Computed values

compound & symmetry & case & functional & remark & result & measured \\
\hline
Pt$_2$Si$_3$ & P6$_3$/mmc & neutral Si antisite on the Pt site, 40-atom cell, Pt-rich & PBE & doubtful & E$_f$ 2.98 eV & - \\
ordered K$_2$Se$_{1.5}$S$_{1.5}$ & P1 & - & PBEsol & - & bulk modulus K 17 GPa & - \\
Al$_3$CuIr$_2$Ru$_2$ & I$\bar{4}$m2 & - & PBEsol & - & DOS within ~0.4 eV of E$_F$ 0.734 states/eV per atom & - \\
Sn4SeS7 & - & sheet & LDA & doubtful & electron affinity 5.40 eV & - \\
Ge2BiSbTe5 & Cm & (010) surface, 9.3 Å film & PBE & - & mean nearest-neighbour distance 2.819 Å; distance between the top and bottom atomic planes of the slab 6.452 Å; separation of the closest pair of atoms 2.731 Å & - \\
TaCr$_3$CN$_3$ (11$\bar{2}$0) surface & P3m1 & 5.5 Å film & r²SCAN & doubtful & DOS within ~0.2 eV of E$_F$ 0.785 states/eV per atom & - \\
Ruddlesden-Popper SnBa$_2$O$_4$ (0 0 1) surface & I4/mmm & 13.3 Å film & HSE06@PBE & - & calculated direct gap E$_g$,dir 4.023 eV & - \\
MoW$_2$ (0 0 1) surface & Fmmm & 20.2 Å film & MACE-MPA-0 (machine-learned potential) & - & specific surface energy 3.18 J/m2 & - \\
BiSbTe3 & - & neutral Te vacancy (next to 1 Bi and 2 Sb) in a sheet, 20-atom cell, from the pure elements & PBEsol & - & E$_f$ 1.34 eV & - \\
AlCdCuMn (1 1 0) surface & P4mm & 4.0 Å film & MACE-MPA-0 (machine-learned potential) & - & specific surface energy 1.12 J/m2 & - \\
AuCuSn2 & P-3m1 & - & PET-OMat-S (machine-learned potential) & - & formation energy per atom -0.13 eV/atom & - \\
GaSe & P-6m2 & sheet, 2 layers & LDA & - & VBM depth below vacuum 5.62 eV & GaSe (P-6m2): ionisation energy = 5.4 eV (ultraviolet photoemission in ultrahigh vacuum) \\
θ-TaN & P-6m2 & (11-20) surface, 5.9 Å film & PBE & - & workfunction 4.35 eV & TaN (phase not stated): work function = 4.3 eV (film, approximate, gate metal) \\
TaSiAs & P4/nmm & Hf incorporated on the Ta sublattice, 1 in 8 & r²SCAN & - & a-axis lattice constant 3.511 Å; unit cell dimension c 7.922 Å; doped-site bond distance d$_{avg}$, averaged over the 9 nearest neighbours 2.725 Å; change in cell volume per atom 1.034 % & - \\
Pt2Mo-type Ni$_2$Mo & - & - & SevenNet-l3i5 (machine-learned potential) & - & formation energy per atom -0.11 eV/atom & - \\
PbAg$_2$GeS$_4$ & Aem2 & - & LDA & - & calculated E$_g$ 0.00 eV & PbAg2GeS4 (orthorhombic, Ama2): band gap = 1.68 eV \\
Ni$_2$PtMnMo$_4$ & P4/mmm & - & PBE+rVV10L & - & calculated E$_g$ 0.00 eV & - \\
Al$_3$CuIr (11$\bar{2}$0) surface & P3m1 & 4.2 Å film & revPBE & - & workfunction 4.34 eV & - \\
SnMgSTe & R3m & - & LDA & - & a-axis lattice constant 4.059 Å; unit cell dimension c 20.21 Å & - \\
Ga$_3$Ru & P4$_2$/mnm & neutral vacant Ga site (2-fold site), 32-atom cell, Ru-rich & PET-MAD-S 1.6 (machine-learned potential) & - & E$_f$ 1.29 eV & - \\
NiCoSi$_2$ (0 0 1) surface & P2$_1$ & 4.4 Å film & PW91 & - & DOS within ~0.2 eV of E$_F$ 0.530 states/eV per atom & - \\
WSSe & P-6m2 & neutral W vacancy (next to 6 S), 24-atom cell & LDA & - & calculated HOMO-LUMO energy gap ΔE$_{HL}$ 0.000 eV & - \\
rock-salt ZrC & Fm-3m & neutral O interstitial, 32-atom cell & PBE & - & DOS within ~0.4 eV of E$_F$ 0.157 states/eV per atom & - \\
Zn$_3$Cd$_3$S$_5$Te & P3m1 & Cu incorporated on the Zn sublattice (site 1 of 3), 1 in 9 & PET-OMat-S (machine-learned potential) & - & substitutional energy 1.46 eV & - \\
Cu & - & substitutional Ag dopant, 1 in 27 & PBEsol & - & a-axis lattice constant 3.589 Å; doped-site bond distance d$_{avg}$, averaged over the 12 nearest neighbours 2.579 Å; change in cell volume per atom 1.858 % & - \\
BN & Fmm2 & C incorporated on the N sublattice, under +0.75% of biaxial strain in the (010) plane, 1 in 12 & rev-vdW-DF2 & - & M$_{tot}$ per cell 0.999 μ_B; maximum local spin moment 0.273 μ_B & - \\
ordered InTe$_{0.5}$Se$_{0.5}$ & R3m & - & PBE+D4 & doubtful: the gap is so narrow that the bands may be crossed or inverted & calculated direct gap E$_g$,dir 0.066 eV & - \\
zinc-blende InP & F-43m & Sb substituting for P, 1 in 16 & PET-OMat-S+D3(BJ) (machine-learned potential) & - & substitutional energy 0.59 eV & - \\
Ga$_2$InP$_2$As (0 1 0) surface & Cm & 6.0 Å film & HSE06@PBE & - & calculated E$_g$ 1.13 eV & - \\
Zn$_7$Mo & Fm$\bar{3}$m & Li incorporated on the Zn sublattice (next to 12 Zn), 1 in 28 & PBE & - & DOS within ~0.4 eV of E$_F$ 0.244 states/eV per atom & - \\
ordered GeSn$_{0.5}$Si$_{1.5}$N$_4$ & Pm & - & PBEsol & - & mean separation ⟨d⟩ between silicon and its 4 closest neighbors 1.783 Å; mean separation ⟨d⟩ between tin and its 4 closest neighbors 1.979 Å & - \\
AlCuSiSe$_4$ & I$\bar{4}$ & neutral Se antisite on the Si site, 35-atom cell, from the pure elements & PET-OMat-S (machine-learned potential) & - & E$_f$ 2.43 eV & - \\